First-principles data

With r2SCAN, we obtain for orthorhombic Co6 Ti5 Zn1 [Immm, no. 71] a resistivity–mean free path product along the worst axis of 30.6 ×10⁻¹⁶ Ω m² and a current spin polarization of 98 %. Calculations on orthorhombic Ce1 Li4 O4 [Cmcm, no. 63] with r2SCAN yield a ⟨q_Bader⟩(Li) of 0.88 e, a ⟨q_Bader⟩(Ce) of 2.25 e and a ⟨q_Bader⟩(O) of -1.44 e. Calculations on triclinic B6 Cu9 O22 Ti2 [P1̄, no. 2] with r²SCAN+U yield a volume of 10.9 Å^3/atom. In the lab, it shows a volume of 10.87 Å³/atom (diffraction). With r²SCAN+SOC, we obtain for V10Fe [C2/m] a spin-only magnetisation of 0.13 T. With r²SCAN shifted to the HSE06 gap, we obtain for monoclinic H8 Mg3 Na2 [C2/m, no. 12] a refractive index in the long-wavelength limit of 1.71, a high-frequency dielectric constant ε∞ of 2.92, a refractive index n (λ = 589 nm) of 1.75, a long-wavelength birefringence of 0.052, a refractive-index anisotropy at 589 nm of 0.061 and an Abbe coefficient of 24. With r²SCAN+U, we obtain for triclinic Co3 F4 O2 [P1̄, no. 2] an elastic constant C11 of 152 GPa, an elastic constant C12 of 110 GPa, an elastic constant C13 of 102 GPa, an elastic constant C22 of 183 GPa, an elastic constant C23 of 95.2 GPa and an elastic constant C33 of 229 GPa. Calculations on trigonal Br6 In1 Sn1 V1 [P312, no. 149] with r²SCAN+U+rVV10 yield a volume of 32.3 Å^3/atom. Calculations on monoclinic Co2 O4 Tl1 [P2/m, no. 10] with r²SCAN+U shifted to the HSE06 gap yield a theoretical absorption threshold measured from the band-gap energy of 0.45 eV, a photon energy at which the direct absorption coefficient reaches 10 μm⁻¹ of 1.81 eV, a direct contribution to the absorption coefficient at 589 nm of 38 per μm and an ideal solar cell efficiency for a 0.5 μm thick absorber with direct absorption only of 20.1 %. Calculations on AgCrP2S6 [P2/c] with r²SCAN+rVV10 yield a principal EFG component Vzz at the Ag site of 3.71 ×10²¹ V/m², an EFG asymmetry (Ag) of 0.20, a principal EFG component Vzz at the Cr site of 1.59 ×10²¹ V/m², an EFG asymmetry (Cr) of 0.68, a Cr quadrupolar coupling constant CQ (absolute value) of 5.75 MHz and a max. NQR freq. (Cr) of 3.09 MHz. Calculations on triclinic In1 Se2 Sr1 [P1, no. 1] with r²SCAN+rVV10 yield a ⟨V_Bader⟩(Sr) of 20.5 Å^3, a ⟨V_Bader⟩(In) of 25.7 Å^3 and a ⟨V_Bader⟩(Se) of 39.8 Å^3. With r²SCAN+rVV10, we obtain for monoclinic Br6 Hg2 Pa1 Rb1 [P2₁/c, no. 14] a volume of 37.7 Å^3/atom. Calculations on tetragonal Ba3 Gd2 O7 [I4/mmm, no. 139] with r2SCAN yield a μ_Gd of 6.61 μB.